First-principles data

[r2SCAN+U] normal spinel Mg2TiO4 (space group Fd-3m), temperature: 300: largest principal value of the r2SCAN+U BTE lattice thermal conductivity tensor at 300 K = 28.50 W/(m·K), κl,avg (300 K, isotopically pure, BTE, r²SCAN+U) = 29.18 W/(m·K), four-phonon contribution to the total scattering rate of heat-carrying phonons at 300 K (BTE, r2SCAN+U) = 3.7 %, Λ50 (r2SCAN+U phonon BTE, 300 K) = 66.9 nm, a-axis lattice thermal conductivity κ_lat at 300 K (r2SCAN+U, phonon BTE) = 28.50 W/(m·K), r2SCAN+U phonon thermal conductivity in the b direction at 300 K from the Boltzmann transport equation = 28.50 W/(m·K)
[r2SCAN+U] Ba1 Cu2 O4 (space group P4/mnc), temperature: 300: largest principal value of the r2SCAN+U BTE lattice thermal conductivity tensor at 300 K = 27.41 W/(m·K), κl,avg (300 K, isotopically pure, BTE, r²SCAN+U) = 11.61 W/(m·K), four-phonon contribution to the total scattering rate of heat-carrying phonons at 300 K (BTE, r2SCAN+U) = 14.0 %, Λ50 (r2SCAN+U phonon BTE, 300 K) = 20.3 nm, a-axis lattice thermal conductivity κ_lat at 300 K (r2SCAN+U, phonon BTE) = 3.23 W/(m·K), r2SCAN+U phonon thermal conductivity in the b direction at 300 K from the Boltzmann transport equation = 3.23 W/(m·K)
[r2SCAN+U+rVV10] sodium hexachlorotitanate (space group P-3m1), temperature: 300: largest principal value of the r2SCAN+U BTE lattice thermal conductivity tensor at 300 K = 0.96 W/(m·K), κl,avg (300 K, isotopically pure, BTE, r²SCAN+U) = 0.95 W/(m·K), four-phonon contribution to the total scattering rate of heat-carrying phonons at 300 K (BTE, r2SCAN+U) = 19.0 %, Λ50 (r2SCAN+U phonon BTE, 300 K) = 9.0 nm, a-axis lattice thermal conductivity κ_lat at 300 K (r2SCAN+U, phonon BTE) = 0.96 W/(m·K), r2SCAN+U phonon thermal conductivity in the b direction at 300 K from the Boltzmann transport equation = 0.96 W/(m·K)
[r2SCAN+U] 3R-cuprous chromite, temperature: 300 (remark: without scattering by spins): largest principal value of the r2SCAN+U BTE lattice thermal conductivity tensor at 300 K = 73.35 W/(m·K), κl,avg (300 K, isotopically pure, BTE, r²SCAN+U) = 68.13 W/(m·K), a-axis lattice thermal conductivity κ_lat at 300 K (r2SCAN+U, phonon BTE) = 62.26 W/(m·K), r2SCAN+U phonon thermal conductivity in the b direction at 300 K from the Boltzmann transport equation = 62.26 W/(m·K), r²SCAN+U Boltzmann transport lattice thermal conductivity κ_lat along [001] at 300 K = 73.35 W/(m·K); vs experimental value: thermal conductivity 5.5 W/(m K) (polycrystal, 300 K)
[r2SCAN+U] Mg3 Mn1 O4 (space group Cmmm), temperature: 300 (remark: without scattering by spins): largest principal value of the r2SCAN+U BTE lattice thermal conductivity tensor at 300 K = 22.12 W/(m·K), κl,avg (300 K, isotopically pure, BTE, r²SCAN+U) = 20.05 W/(m·K), a-axis lattice thermal conductivity κ_lat at 300 K (r2SCAN+U, phonon BTE) = 16.98 W/(m·K), r2SCAN+U phonon thermal conductivity in the b direction at 300 K from the Boltzmann transport equation = 19.07 W/(m·K), r²SCAN+U Boltzmann transport lattice thermal conductivity κ_lat along [001] at 300 K = 22.12 W/(m·K)
[r2SCAN+U] Mo1 Na1 O2 (space group P6_3/mmc), temperature: 300 (remark: without scattering by spins): largest principal value of the r2SCAN+U BTE lattice thermal conductivity tensor at 300 K = 22.98 W/(m·K), κl,avg (300 K, isotopically pure, BTE, r²SCAN+U) = 18.86 W/(m·K), a-axis lattice thermal conductivity κ_lat at 300 K (r2SCAN+U, phonon BTE) = 22.98 W/(m·K), r2SCAN+U phonon thermal conductivity in the b direction at 300 K from the Boltzmann transport equation = 22.98 W/(m·K), r²SCAN+U Boltzmann transport lattice thermal conductivity κ_lat along [001] at 300 K = 7.02 W/(m·K)
[r2SCAN+U] Mo1 O3 Y1 (space group Pnma), temperature: 300 (remark: without scattering by spins): largest principal value of the r2SCAN+U BTE lattice thermal conductivity tensor at 300 K = 2.34 W/(m·K), κl,avg (300 K, isotopically pure, BTE, r²SCAN+U) = 2.08 W/(m·K), a-axis lattice thermal conductivity κ_lat at 300 K (r2SCAN+U, phonon BTE) = 1.73 W/(m·K), r2SCAN+U phonon thermal conductivity in the b direction at 300 K from the Boltzmann transport equation = 2.34 W/(m·K), r²SCAN+U Boltzmann transport lattice thermal conductivity κ_lat along [001] at 300 K = 2.13 W/(m·K)
[r2SCAN+U] Cu2 Mg1 O4 Ti1 (space group C2/m), temperature: 300: largest principal value of the r2SCAN+U BTE lattice thermal conductivity tensor at 300 K = 12.62 W/(m·K), κl,avg (300 K, isotopically pure, BTE, r²SCAN+U) = 9.07 W/(m·K), four-phonon contribution to the total scattering rate of heat-carrying phonons at 300 K (BTE, r2SCAN+U) = 22.5 %, Λ50 (r2SCAN+U phonon BTE, 300 K) = 33.6 nm, a-axis lattice thermal conductivity κ_lat at 300 K (r2SCAN+U, phonon BTE) = 12.15 W/(m·K), r2SCAN+U phonon thermal conductivity in the b direction at 300 K from the Boltzmann transport equation = 8.19 W/(m·K)
[r2SCAN+U] CaThV2O8 (space group I-4), temperature: 300: largest principal value of the r2SCAN+U BTE lattice thermal conductivity tensor at 300 K = 2.44 W/(m·K), κl,avg (300 K, isotopically pure, BTE, r²SCAN+U) = 2.32 W/(m·K), Λ50 (r2SCAN+U phonon BTE, 300 K) = 36.3 nm, a-axis lattice thermal conductivity κ_lat at 300 K (r2SCAN+U, phonon BTE) = 2.44 W/(m·K), r2SCAN+U phonon thermal conductivity in the b direction at 300 K from the Boltzmann transport equation = 2.44 W/(m·K), r²SCAN+U Boltzmann transport lattice thermal conductivity κ_lat along [001] at 300 K = 2.09 W/(m·K)
[r2SCAN+U] cuprous oxide (space group Pn-3m), temperature: 300, grain: 50: largest principal value of the r2SCAN+U BTE lattice thermal conductivity tensor at 300 K = 2.96 W/(m·K), κl,avg (300 K, isotopically pure, BTE, r²SCAN+U) = 2.99 W/(m·K), four-phonon contribution to the total scattering rate of heat-carrying phonons at 300 K (BTE, r2SCAN+U) = 28.5 %, Λ50 (r2SCAN+U phonon BTE, 300 K) = 5.2 nm, a-axis lattice thermal conductivity κ_lat at 300 K (r2SCAN+U, phonon BTE) = 2.96 W/(m·K), r2SCAN+U phonon thermal conductivity in the b direction at 300 K from the Boltzmann transport equation = 2.96 W/(m·K); vs experimental value: thermal conductivity 5.58 W/(m K) (cuprite, 299 K)
[r2SCAN+U] AgCu3O2 (space group I4132), temperature: 300: largest principal value of the r2SCAN+U BTE lattice thermal conductivity tensor at 300 K = 1.54 W/(m·K), κl,avg (300 K, isotopically pure, BTE, r²SCAN+U) = 1.57 W/(m·K), four-phonon contribution to the total scattering rate of heat-carrying phonons at 300 K (BTE, r2SCAN+U) = 21.4 %, Λ50 (r2SCAN+U phonon BTE, 300 K) = 3.8 nm, a-axis lattice thermal conductivity κ_lat at 300 K (r2SCAN+U, phonon BTE) = 1.54 W/(m·K), r2SCAN+U phonon thermal conductivity in the b direction at 300 K from the Boltzmann transport equation = 1.54 W/(m·K)
[r2SCAN+U] MgNiO2 (space group R-3m), temperature: 300 (remark: without scattering by spins): largest principal value of the r2SCAN+U BTE lattice thermal conductivity tensor at 300 K = 22.96 W/(m·K), κl,avg (300 K, isotopically pure, BTE, r²SCAN+U) = 21.48 W/(m·K), a-axis lattice thermal conductivity κ_lat at 300 K (r2SCAN+U, phonon BTE) = 22.96 W/(m·K), r2SCAN+U phonon thermal conductivity in the b direction at 300 K from the Boltzmann transport equation = 22.96 W/(m·K), r²SCAN+U Boltzmann transport lattice thermal conductivity κ_lat along [001] at 300 K = 15.22 W/(m·K)